Computed values

formula & space group & system & method & remark & result & experiment \\
\hline
Cd$_6$Te$_5$Se & #8 & - & PBEsol & - & E$_f$ -0.40 eV per atom & - \\
CdSnP$_2$ (cadmium tin diphosphide) & #156 & (11$\bar{2}$0)-oriented surface, slab thickness = 4.2 Å & PBEsol & - & calculated electronic band gap 1.53 eV & bulk CdSnP2 (chalcopyrite, I-42d): band gap 1.15 eV \\
ZrSeTe & #164 & - & PBE+D3(BJ) & - & lattice constant a 3.809 angstrom; unit-cell edge length c 12.64 angstrom & - \\
HfTi$_2$N$_3$ & #139 & (1 1 0)-oriented surface, slab thickness = 8.7 Å & AM05 & - & average DOS within approximately ±0.2 eV of the Fermi level 0.461 states/eV per atom & - \\
ordered TiPtSi$_{0.5}$Ge$_{0.5}$ & #115 & point defect Ir$_{Pt}$, 1 in every 8 substituted & PET-OMat-S (machine-learned potential) & - & energy of substitution 0.25 eV & - \\
Ga3Al3As3Bi2Sb & Cm & (010) surface, 6.4 Å film & LAK & - & electron affinity χ 4.48 eV & - \\
BiSb$_3$Te$_6$ & #6 & two-dimensional (2D) nanosheet, number of layers: 2 & HSE06+D3(BJ) & - & calculated direct band gap 0.692 eV & bulk BiSb3Te6 (alloy, R-3m): band gap 0.17 eV (FTIR absorption edge) \\
orthorhombic magnesium germanium nitride & #33 & (1 0 0)-oriented surface, slab thickness = 8.3 Å & PBE+D3 & doubtful: it includes the strain energy of another functional's geometry & surface energy γ 1.97 J/m2 & - \\
Li$_8$S$_3$O & #221 & point defect As$_{O}$, 1 in every 4 substituted & PBEsol & - & total magnetization of the cell 1 μ_B; maximum site-projected spin moment 0.238 μ_B & - \\
ordered Hf$_{0.5}$Ti$_{0.5}$Si$_2$ & #22 & - & r²SCAN & - & average DOS within approximately ±0.4 eV of the Fermi level 0.318 states/eV per atom & - \\
B1 lithium chloride & - & (1 1 0)-oriented surface, slab thickness = 10.7 Å & PBEsol & - & surface energy γ 0.37 J/m2 & - \\
SiC (carborundum) & #187 & (11$\bar{2}$0)-oriented surface, slab thickness = 10.8 Å & vdW-DF & - & electron affinity χ 4.31 eV & SiC (α (hexagonal), P63mc): electron affinity 3.3 eV \\
ordered Ta$_{0.5}$Nb$_{1.5}$O$_5$ & #8 & - & optB86b-vdW & - & calculated electronic band gap 1.62 eV & - \\
ordered Ta$_{0.5}$Nb$_{0.5}$N & #44 & (1 0 0)-oriented surface, slab thickness = 8.7 Å & LDA & - & average DOS within approximately ±0.2 eV of the Fermi level 0.530 states/eV per atom & - \\
ordered Mg$_{0.5}$Hg$_{0.5}$Se$_{0.5}$Te$_{0.5}$ & #8 & - & PBE & - & compression modulus 38 GPa & - \\
rock-salt ScP & Fm-3m & (001) surface, 10.6 Å film & PBE & - & surface energy γ 0.75 J/m2 & - \\
MgZnO2 & P3m1 & neutral Zn vacancy, under +1.5% of biaxial strain in the (0001) plane, 36-atom cell, from the pure elements & SevenNet-l3i5 (machine-learned potential) & - & formation energy 5.53 eV & - \\
LaNd$_3$Zr$_4$O$_{14}$ & #166 & - & PBEsol & - & calculated electronic band gap 0.30 eV & - \\
Sn5Si & P-3m1 & neutral Cu interstitial, 36-atom cell & HSE06 & doubtful & total magnetization of the cell 1 μ_B & - \\
In$_9$Al$_2$GaTe$_3$Se$_9$ & #157 & - & PBE+D3(BJ) & doubtful: the gap is so narrow that the bands may be inverted & hole effective mass (harmonic mean over directions) 0.297 m₀ & - \\
ordered Hf$_{0.5}$Zr$_{0.5}$O$_2$ & #119 & - & PBEsol & - & calculated electronic band gap 4.03 eV & - \\
rock-salt rubidium chloride & - & (0 0 1)-oriented surface, slab thickness = 16.3 Å & PBE+D3(BJ) & - & electron affinity χ 1.18 eV & RbCl (Fm-3m): electron affinity 0.5 eV (film, photoelectric yield with synchrotron radiation) \\
ordered W$_{0.25}$Mo$_{0.75}$ & #166 & (0001)-oriented surface, slab thickness = 5.5 Å & PBE & - & mean nearest-neighbour distance 2.535 angstrom; z$_{max}$ − z$_{min}$ of the slab's atomic positions 3.970 angstrom; shortest nearest-neighbor distance 2.516 angstrom & - \\
ordered W$_{0.5}$Mo$_{0.5}$SSe & #187 & - & vdW-DF-cx & - & calculated largest E$_g$ near the Fermi energy 0.812 eV; calculated energy gap between occupied and unoccupied states 0.812 eV & W0.5Mo0.5SSe (alloy, P63/mmc): optical gap 1.74 eV (nanostructure, UV-Vis absorbance) \\
epsilon-indium(II) selenide & - & neutral point defect V$_{Se}$ (site 2 of 2), Se-rich environment, 32 atoms per supercell & vdW-DF-C09 & doubtful: it includes the strain energy of another functional's geometry & formation energy 2.37 eV & - \\
ordered GeS$_{0.25}$Se$_{0.25}$Te$_{0.5}$ & #6 & two-dimensional (2D) nanosheet, 1-layer slab & rev-vdW-DF2 & doubtful & hole effective mass (harmonic mean over directions) 0.373 m₀ & - \\
ordered Hf$_{0.75}$Ti$_{0.25}$ & #44 & - & WC & doubtful: it includes the strain energy of another functional's geometry & E$_f$ 0.03 eV per atom & - \\
VNbO$_4$ & #119 & (1 0 0)-oriented surface, slab thickness = 5.8 Å & PBEsol & - & mean nearest-neighbour distance 1.882 angstrom; z$_{max}$ − z$_{min}$ of the slab's atomic positions 4.912 angstrom; shortest nearest-neighbor distance 1.748 angstrom & - \\
rock-salt CrN & Fm-3m & - & PBE+D2 & not the ground state & average DOS within approximately ±0.2 eV of the Fermi level 1.179 states/eV per atom; ⟨v$_F$⟩ 2.225 10⁵ m/s; spin polarization near E$_F$ 70.84 %; maximum site-projected spin moment 2.022 μ_B & ordered moment 2.4 μB (for Cr, in the orthorhombic phase below the Néel point, by neutron diffraction) \\
Si$_2$CGe & #156 & +2% biaxial strain in the (0001) plane, indexed on the ordered cell & GFN1-xTB (tight binding) & - & average DOS within approximately ±0.4 eV of the Fermi level 0.211 states/eV per atom & - \\
beta-tridymite SiO2 & P63/mmc & - & LDA & - & E$_f$ -3.10 eV per atom & SiO2 (α-quartz): formation enthalpy -910.7 kJ/mol (298 K, assessed for consistency with phase equilibria) \\
Ag$_2$CuSn & #31 & (1 0 0)-oriented surface, slab thickness = 9.2 Å & WC & - & average DOS within approximately ±0.2 eV of the Fermi level 0.248 states/eV per atom & - \\